{"compound": "Cu4PtNiCo", "space_group": "C2/c", "method": "EAM (force field)", "Hill shear modulus [GPa]": 62.40, "modulus of elasticity (Hill average) [GPa]": 166.2, "Γ-point frequency of the computational cell's topmost phonon branch [cm⁻¹]": 296.7, "mixing energy relative to CoPt2Cu4 and CoNi2Cu4 in the Immm structure [meV/atom]": -1.227, "Poisson's ratio (Hill)": 0.332, "polycrystalline longitudinal sound velocity [km/s]": 4.617}
{"compound": "Ti5Si3", "space_group": "P63/mcm", "system": "Pt substituting for Si, 1 in 12", "method": "hybrid DFT (HSE06)", "ΔE_sub [eV]": 0.58}
{"compound": "L12 InNi3", "system": "In-site Sn, 1 in 8", "method": "DFT (r2SCAN)", "remark": "doubtful", "ΔE_sub [eV]": -0.36}
{"compound": "Pt2ScLa2", "space_group": "P4/mbm", "system": "Pt-site Zn, 1 in 12", "method": "DFT (r2SCAN)", "unit-cell parameter a [Å]": 7.760, "cell length c [Å]": 4.158, "mean dopant-site bond length (CN = 9) [Å]": 3.103, "lattice volume change on a per-atom basis [%]": 0.459}
{"compound": "PbIn2HgI4", "space_group": "C2/m", "method": "DFT (r2SCAN)", "formation energy from the elements [eV/atom]": -0.66}
{"compound": "YbAuIn", "space_group": "P-62m", "system": "(10-10) surface, 13.5 Å film", "method": "DFT (r2SCAN)", "calculated band-gap energy [eV]": 0.00}
{"compound": "ordered Cd0.6Zn0.4Se0.4Te0.6", "space_group": "R3m", "system": "(11-20) slab, 8.7 Å film", "method": "BEEF-vdW", "ionization energy [eV]": 5.65}
{"compound": "In6P4AsSb", "space_group": "P3m1", "system": "neutral In vacancy (site 1 of 6), 36-atom cell, from the pure elements", "method": "rev-vdW-DF2", "remark": "doubtful: it includes the strain energy of another functional's geometry", "energy of formation [eV]": 3.76}
{"compound": "Al2ZrSc9", "space_group": "P4/mmm", "system": "Al-site Cd, 1 in 4", "method": "DFT (r2SCAN)", "ΔE_sub [eV]": 0.42}
{"compound": "W2Ca2N5", "space_group": "C2/m", "method": "DFT (PBEsol)", "Debye temperature from elastic constants [K]": 384.3}
{"compound": "NbNiGe2", "space_group": "P4/nmm", "system": "neutral Ni interstitial, 32-atom cell, from the pure elements", "method": "DFT (r2SCAN)", "remark": "doubtful", "energy of formation [eV]": 0.86}
{"compound": "CoGe", "space_group": "Pnma", "system": "(100) slab, 13.4 Å film", "method": "hybrid DFT (HSE06)", "spin polarization ratio near the Fermi energy [%]": 20.55, "maximum local spin moment [μB]": 1.855}
{"compound": "NbCs3O8", "space_group": "I-42m", "method": "hybrid DFT (HSE06)", "calculated largest energy gap near the Fermi level [eV]": 4.671, "calculated ε(lowest unoccupied) − ε(highest occupied) [eV]": 4.671}
{"compound": "Ge4S6TeSe", "system": "sheet", "method": "r²SCAN+rVV10", "remark": "doubtful", "work function Φ [eV]": 5.42}
{"compound": "trigonal BaSi2", "space_group": "P-3m1", "system": "neutral Au interstitial, 27-atom cell", "method": "DFT (r2SCAN)", "displacement d_max of the most displaced host atom [Å]": 0.491}
{"compound": "Ag6Pt5", "space_group": "C2/m", "method": "PET-OMAD-S (machine-learned potential)", "formation energy from the elements [eV/atom]": 0.02}
{"compound": "AgYSe2", "space_group": "P-421m", "method": "SevenNet-0+D3(BJ) (machine-learned potential)", "cell volume per atom [Å3/atom]": 23.9}
{"compound": "NiFeBaP2O8", "space_group": "R3", "method": "DFT (r2SCAN)", "calculated density [g cm⁻³]": 4.654, "⟨dNN⟩ [Å]": 1.722, "unit-cell parameter a [Å]": 4.833, "cell length c [Å]": 23.38, "mean Fe–neighbor distance (6 nearest neighbors) [Å]": 2.103, "mean Ni–neighbor distance (6 nearest neighbors) [Å]": 2.076}
{"compound": "HfCuKS3", "space_group": "Cmcm", "system": "Hf-site Nb, 1 in 6", "method": "DFT (PBEsol)", "cell spin magnetic moment [μB]": 1, "maximum local spin moment [μB]": 0.554}
{"compound": "YLaO2", "space_group": "R-3m", "system": "(10-10) slab, 11.0 Å film", "method": "r²SCAN+D3(BJ)-ATM", "surface energy γ [J/m2]": 0.90}
{"compound": "BaVS3", "space_group": "C2221", "method": "r²SCAN+D3(BJ)", "net spin moment [μB/atom]": 0.19}
{"compound": "ordered ScCu2Al0.5Ga2.5", "space_group": "Cmmm", "method": "DFT (PBEsol)", "remark": "doubtful: the cell and its end members may not have kept one structure", "mixing energy relative to ScCu2Al3 and ScCu2Ga3 in the P6/mmm structure [meV/atom]": -7.979}
{"compound": "Hf4AuGeN2", "space_group": "P-6m2", "system": "(11-20) surface, 6.4 Å film", "method": "MACE-MPA-0 (machine-learned potential)", "surface energy γ [J/m2]": 1.52}
{"compound": "PtKF6", "space_group": "R-3m", "system": "(11-20) slab, 11.4 Å film", "method": "DFT (PBEsol)", "average DOS within approximately ±0.2 eV of the Fermi level [states/eV per atom]": 1.557}
{"compound": "Ni6AuAg3In2", "space_group": "P3m1", "method": "DFT (r2SCAN)", "cell volume per atom [Å3/atom]": 15.7}
{"compound": "Mg2EuSiGe", "space_group": "Cmcm", "method": "PET-OMat-S (machine-learned potential)", "cell volume per atom [Å3/atom]": 22.2}
{"compound": "InSiS3", "space_group": "C2/m", "method": "DFT-LDA", "calculated minimum direct band gap [eV]": 1.449}
{"compound": "SbP5", "space_group": "Cm", "system": "P-site Ge (site 2 of 5), 1 in 30", "method": "rVV10", "calculated ε(lowest unoccupied) − ε(highest occupied) [eV]": 0.000}
{"compound": "GaAl2N3", "space_group": "I-4m2", "experiment": "GaAl2N3 (alloy, P63mc): band gap = 4.87 eV (film, optical transmittance and reflectance)", "method": "DFT (r2SCAN)", "calculated minimum direct band gap [eV]": 3.781}
{"compound": "ZrTi5BSb2", "space_group": "Amm2", "method": "vdW-DF-C09", "average DOS within approximately ±0.4 eV of the Fermi level [states/eV per atom]": 0.627}
{"compound": "ZnMg4Sr", "space_group": "Pmma", "method": "hybrid DFT (HSE06)", "average DOS within approximately ±0.4 eV of the Fermi level [states/eV per atom]": 0.428}
{"compound": "TaTiMo2Al12", "space_group": "Fmmm", "system": "Ge substituting for Al (next to 8 Al and 4 Mo), 1 in 24", "method": "DFT (PBEsol)", "ΔE_sub [eV]": 0.84}